Computed values

Q: What does a fit to the RPA's screening (on r2SCAN's bands) give for clinopyroxene magnesium metagermanate?
A: The screening wave vector is 1.42 Å⁻¹.

Task: estimate the r2SCAN+rVV10 result for Ca5CAs2 (Pbam) (remark: the magnetic order is undecided).
Answer: magnetic moment 0.00 μB per atom

Q: What does r2SCAN+U give for a (101) slab of R-manganese dioxide?
A: The γ_surf is 1.00 J m⁻².

Task: estimate the r2SCAN result for a (111) slab of B2 cobalt aluminide.
Answer: γ_surf 2.61 J m⁻²

Task: estimate the r2SCAN+U result for Ni3MoO6 (C2).
Answer: largest atomic magnetic moment 1.67 Bohr magnetons, magnetization 0.00 T and ferromagnetic stabilization energy relative to the lowest competing magnetic order -38 meV per magnetic atom

Q: What does r2SCAN give for Zr4Sb2O11 (C2/c)?
A: The volumetric mass density is 5.86 g/cm^3, the E_hull (compound itself excluded from the hull) is 37 meV per atom and the atomisation energy per atom is 6.49 eV atom⁻¹.

Q: What does r2SCAN give for Fe4NiPd3 (I4/mmm)?
A: The magnetic moment is 1.76 μB per atom.

Task: estimate the HSEsol result for K2ZnSb2Te5 (P2_1/m).
Answer: ΔEf -0.56 eV atom⁻¹

Q: What does r2SCANh give for AgZn2InS4 (P-3m1)?
A: The theoretical electronic band gap is 0.94 eV.
Measurements on Ag0.5In0.5ZnS2 (alloy) find an optical gap of 1.95 eV (solid solution of ZnS and AgInS2).

Q: What does a test of r2SCAN+U's magnetic order (no splitting calculated) give for Bi3V16O32 (P1) (remark: not an altermagnet)?
A: The HSE06-calculated average altermagnetic (AM) splitting of opposite-spin bands is 0.000 eV.

Q: What does r2SCAN with independent particles and HSE06's gap, where absorption reaches 1 per μm give for BaRuF5 (P2_12_12_1) (gap: HSE06, wavelength: 589, thickness: 500) (remark: by direct transitions alone, 0.09 eV above the indirect gap)?
A: The absorption onset (α = 1 μm⁻¹) is 2.71 eV.

Task: estimate the r2SCAN+U result for Fe20TiO32 (R32).
Answer: cell volume per atom 11.1 A^3/atom

Task: estimate the r2SCAN result for Co5Ni2In11 (F222).
Answer: cell volume per atom 18.1 A^3/atom

Task: estimate the r2SCAN result for MgZnMo2N4 (R3m).
Answer: magnetic moment 0.00 μB per atom

Task: estimate the r2SCAN+DMFT at 600 K with a fixed double counting result for BaTi2Te4 (C2/m) (double counting: fixed, bands: r2scan, kelvin: 600).
Answer: smaller of the magnetic-ion shares of the valence and conduction band edge states in DMFT, taken as 0 when no gap exists or a wide band sets it 0.00 %

Task: estimate the r2SCAN result for Ba3LaCuAs4 (Pc).
Answer: cell volume per atom 31.7 A^3/atom

Q: What does r2SCAN+rVV10 give for Bi2CoTe5 (C2)?
A: The volumetric mass density is 7.42 g/cm^3, the E_hull (compound itself excluded from the hull) is 46 meV per atom, the atomisation energy per atom is 3.02 eV atom⁻¹ and the density of states at the Fermi level is 0.14 per eV per atom.

Task: estimate the r2SCAN+DMFT at 600 K with a fixed double counting, paramagnetic result for Hf2VMn3 (P63/mmc) (double counting: fixed, kelvin: 600).
Answer: DMFT bandgap Eg in the PM phase 0.0 eV

Q: What does r2SCAN, harmonic give for Sc6Ni3P4S2 (Cmcm)?
A: The minimum optical phonon frequency at q = 0 (r2SCAN, imaginary given as negative) is 47 cm^-1, the r2SCAN maximum zone-center phonon frequency without the nonanalytic correction is 432 cm^-1, the r2SCAN frequency of the softest cell-doubling mode (imaginary shown as negative) is 46 cm^-1, the frequency of the most unstable phonon mode from r2SCAN (negative, or 0 if all modes are stable) is 0 cm^-1, the highest phonon frequency calculated with r2SCAN is 445 cm^-1 and the average phonon frequency (r2SCAN) is 234 cm^-1.

Task: estimate the r2SCAN+rVV10 result for SnGeSe2 (Pmc2_1).
Answer: cell volume per atom 25.3 A^3/atom

Q: What does r2SCAN+rVV10 give for rock-salt strontium telluride?
A: The modulus of rigidity (G) is 23 GPa and the elastic modulus (E) is 58 GPa.

Task: estimate the r2SCAN+U result for nickel(II) orthosilicate (Fd-3m).
Answer: cell volume per atom 9.3 A^3/atom
In the lab, it shows a volume of 9.30 Å³/atom (293 K, diffraction).

Task: estimate the the RPA on formation and cohesion (on r2SCAN's orbitals) result for BaBeO2 (Cmce).
Answer: energy of formation from the elements within the RPA -2.98 eV atom⁻¹ and RPA cohesive energy 5.45 eV atom⁻¹

Task: estimate the r2SCAN+rVV10 result for SnIr2O6 (Pbcn).
Answer: largest atomic magnetic moment 0.25 Bohr magnetons, magnetization 0.00 T and ferromagnetic stabilization energy relative to the lowest competing magnetic order -9 meV per magnetic atom